Simulation summary

| Formula | Symmetry | System | measured | Functional | Remark | Result |
|---|---|---|---|---|---|---|
| monoclinic PbLa2HfO6 (lead lanthanum hafnium oxide) | P21/c | - | - | DFT-LDA | - | volume 14.9 Å³/atom |
| WSeTe | P-3m1 | +2% biaxial strain in the (0001) plane, other dimensions held | - | rev-vdW-DF2 | - | min. optical phonon freq. at Γ (imag. as negative) 20.37 cm⁻¹ |
| trigonal Al2ScN3 (aluminum scandium nitride) | P3m1 | lattice parameters set to Al2GaN3 values | - | DFT (PBEsol) | - | min. optical phonon freq. at Γ (imag. as negative) 62.12 cm⁻¹; average high-frequency dielectric constant 5.495; directionally averaged long-wavelength refractive index 2.344; birefringence Δn (ne − no) -0.025 |
| cubic double perovskite Pb2CoTeO6 | - | - | volume = 12.82 Å³/atom (diffraction) | DFT (PBEsol) | not the ground state | volume 12.5 Å³/atom |
| monoclinic InCu3O2 (indium copper oxide) | P2 | ε_biax = +3.6% in the (001) plane | - | DFT (PBE) | - | volume 16.3 Å³/atom |
| cubic Ca3SbN | Pm-3m | +2% strain along the [110] axis, no transverse cell relaxation | - | PET-OMat-S (machine-learned potential) | - | min. optical phonon freq. at Γ (imag. as negative) 94.15 cm⁻¹ |
| hexagonal MoNbS4 (molybdenum niobium sulfide) | P-6m2 | ε_biax = +1.2% in the (0001) plane | - | PBE+D3(BJ) | - | volume 18.4 Å³/atom |
| orthorhombic IrWO5 (iridium tungsten oxide) | Amm2 | ε_biax = +1.6% in the (001) plane | - | DFT (PBE) | - | lattice parameter along the a axis 3.860 Å; b 4.025 Å; length of lattice vector c 12.41 Å; ρ 7.858 g/cm3; mean nearest-neighbour (NN) spacing 1.924 Å; shortest W nearest-neighbour distance 1.802 Å |